Simulation summary

According to r2SCAN+U, monoclinic Li4AlCr3O8 (lithium aluminum chromium oxide) in P2/m has a volume of 8.6 Å³/atom.

At the r2SCAN meta-GGA level, cubic MnFe3B (manganese iron boride) in Pm-3m shows a density of 6.47 g/cm³, a cohesive energy of 4.52 eV/atom and a states at Fermi level of 0.578 per eV per atom.

According to r2SCAN+rVV10, trigonal K2TlAc3Se6 (potassium thallium actinium selenide) in P-3m1 has a formation energy of -1.94 eV/atom.

At the r2SCAN meta-GGA level, orthorhombic La3Ag4Si4 (lanthanum silver silicide) in Immm shows a net magnetic moment of 0.00 μB/atom.

According to r2SCAN+U, Li2CoF4 in Imma has a net magnetic moment of 0.00 μB/atom.

According to r2SCAN+rVV10, tetragonal NaBa2AsTe in P4/nmm has a density of 4.47 g/cm³, an energy above competing phases of 139 meV/atom and a cohesive energy of 3.59 eV/atom.

At the a test of r2SCAN+rVV10's magnetic order (no splitting calculated) level, CsMnF4 in P4/n shows a mean altermagnetic splitting in HSE06 of 0.000 eV.

According to r2SCAN meta-GGA, triclinic Mo3Se2I2 in P-1 (without spin polarization) has a volume of 25.1 Å³/atom.

At the r2SCAN meta-GGA level, CdGeO3 ilmenite in R-3 shows a net magnetic moment of 0.00 μB/atom.

According to DFT (PBEsol), cubic EuF2 (europium fluoride) in Fm-3m has an energy to lift an f electron into the empty bands, in the Hubbard-I limit of 2.9 eV.

At the HSE06 hybrid DFT level, PdBr2 in C2/c shows a theoretical band gap of 1.85 eV.

At the optB86b-vdW level, tetragonal YInBr4 (yttrium indium bromide) in I41/a shows a density of 4.22 g/cm³ and an energy above competing phases of 116 meV/atom.

According to HSE06 hybrid DFT, trigonal LiScTe2 (lithium scandium telluride) in P-3m1 has a theoretical least direct gap of 1.30 eV.

At the HSE06 hybrid DFT level, tetragonal NaCu3S2 (sodium copper sulfide) in P-42m shows a net magnetic moment of 0.00 μB/atom.

According to the Hubbard-I limit (on PBEsol, with multiplets scaled to measurement), monoclinic Li7Pr2C (lithium praseodymium carbide) in P2/m has a f ion's valence in the Hubbard-I limit of 3 and an energy to bring an electron from the filled bands into the f shell, in the Hubbard-I limit of 2.7 eV.

At the the Hubbard-I limit (on PBEsol, with multiplets scaled to measurement) level, monoclinic LiYbSi2O6 in C2/c shows a valence of the lanthanide in the Hubbard-I limit of 3 and a charge-transfer energy from the filled bands to the 4f shell of 4.4 eV.